First-principles data

| formula | space group | system | experimental value | method | remark | result |
|---|---|---|---|---|---|---|
| Pd6AlIn | Fm-3m | 1 + 1 superlattice | - | HSE | - | calculated energy band gap 0.00 eV |
| Ti4Ir | I4/m | - | - | MACE-MPA-0 (machine-learned potential) | - | polycrystalline shear modulus in the Voigt-Reuss-Hill approximation 52.70 GPa; VRH Young's modulus 142.5 GPa; second-order elastic constant C11 222.7 GPa; second-order elastic constant C12 126.0 GPa; second-order elastic constant C13 128.9 GPa; second-order elastic constant C33 233.9 GPa |
| delafossite CuInO2 | - | - | volume = 13.60 Å³/atom (diffraction) | GGA-PBEsol | - | volume 13.7 A^3/atom |
| SnGeTe2 | - | sheet, two layers, turned 180°, Sn over a deeper Te | - | r²SCAN+rVV10 | - | cell parameter a 4.135 Å; average nearest-neighbour interatomic distance 2.856 Å; z_max − z_min of the atomic positions 13.87 Å; vertical separation of the two layer centers 8.426 Å |
| Mg4S2SeTe | P-4m2, #115 | - | - | PET-OMat-S (machine-learned potential) | - | polycrystalline shear modulus in the Voigt-Reuss-Hill approximation 14.40 GPa; VRH Young's modulus 39.06 GPa; second-order elastic constant C11 70.69 GPa; second-order elastic constant C12 26.15 GPa; second-order elastic constant C13 39.98 GPa; second-order elastic constant C33 53.65 GPa |
| NaInAs | C2/m | - | - | PBE0 | - | calculated energy band gap 1.32 eV |
| L12 ZrIr3 | Pm-3m | - | a = 3.943 Å (Cu3Au type) | r²SCAN | - | mass density 17.86 g cm⁻³; average nearest-neighbour interatomic distance 2.800 Å; cell parameter a 3.960 Å; average distance between Zr and its 12 nearest neighbours 2.800 Å |
| AlGaSSe2 | Imm2 | 1 + 1 superlattice | - | r²SCAN | - | strong-absorption edge at α = 10 × 10⁴ cm⁻¹ 3.781 eV; reflectance R at λ = 589 nm 17.69 %; real refractive index (589 nm) 2.452; 589 nm extinction coefficient 0.000; real refractive index (193 nm) 2.371; 193 nm extinction coefficient 1.855 |
| YPtSi2 | Cmcm, #63 | - | - | r²SCAN+rVV10 | - | average DOS within approximately ±0.4 eV of the Fermi level 0.297 states/eV per atom |
| In2SeS | - | sheet, two layers, parallel, S over In | - | HSE06@PBE | - | calculated energy band gap 1.88 eV |
| ScHfN2 | P4/mmm, #123 | - | - | HSE | - | average DOS within approximately ±0.4 eV of the Fermi level 0.174 states/eV per atom |
| Ni3C | R-3c, #167 | - | Ni3C (hexagonal, R-3c): formation enthalpy = 36 kJ/mol (298 K) | GGA-PBEsol | - | formation energy from the elements 0.01 eV atom⁻¹ |
| Ti2Si | I4/mcm, #140 | - | - | PBEsol+SOC | - | calculated energy band gap 0.00 eV |
| HfZrSn2S8 | P2/m, #10 | m/n superlattice, m = 1, n = 1 | - | BEEF-vdW | - | strong-absorption edge at α = 10 × 10⁴ cm⁻¹ 1.731 eV; reflectance R at λ = 589 nm 32.89 %; real refractive index (589 nm) 3.358; 589 nm extinction coefficient 1.011; real refractive index (193 nm) 2.410; 193 nm extinction coefficient 2.303 |
| Au4TiCu | Amm2, #38 | m/n superlattice, m = 1, n = 1 | - | GGA-PBEsol | - | volume 15.9 A^3/atom |
| Sc4Cu2ZnAl | R-3m, #166 | - | - | r²SCAN | - | volume 18.1 A^3/atom |
| SrSbO2Cl | P21/m, #11 | - | - | GGA-PBEsol | - | formation energy from the elements -2.16 eV atom⁻¹ |
| K6OSeS | P3m1, #156 | m/n superlattice, m = 1, n = 1 | - | mTASK | - | median of the optical transition energies 10.21 eV |
| BaMgPH | P3m1 | - | - | GGA-PBEsol | - | second-order elastic constant C33 37.11 GPa; second-order elastic constant C44 39.30 GPa; Poisson's ratio from the Hill-averaged bulk and shear moduli 0.221; speed of sound (longitudinal, polycrystalline) 4.580 km s⁻¹; isotropic aggregate V_S 2.742 km s⁻¹; elastic Debye temperature θ_D 331.0 K |
| MgCdS2 | I-42d, #122 | - | - | PBEsol+D3 | - | reciprocal of the direction-averaged inverse hole effective mass 0.663 m_0 |
| PtMn2Ni2 | P4/n, #85 | m/n superlattice, m = 2, n = 2 | - | r²SCAN | - | reflectance R at λ = 589 nm 74.39 %; real refractive index (589 nm) 2.784; 589 nm extinction coefficient 5.400; real refractive index (193 nm) 1.130; 193 nm extinction coefficient 2.021 |
| Zr2TeSe | Pmc21, #26 | - | - | vdW-DF-cx | doubtful: it includes the strain energy of another functional's geometry | formation energy from the elements -1.09 eV atom⁻¹ |
| TiCo2CuAl2 | Amm2 | - | - | r²SCAN | - | average DOS within approximately ±0.4 eV of the Fermi level 0.522 states/eV per atom |
| ScTiAu2 | Pmm2, #25 | m/n superlattice, m = 1, n = 1 | - | AM05 | - | net magnetization 0.05 μB per atom |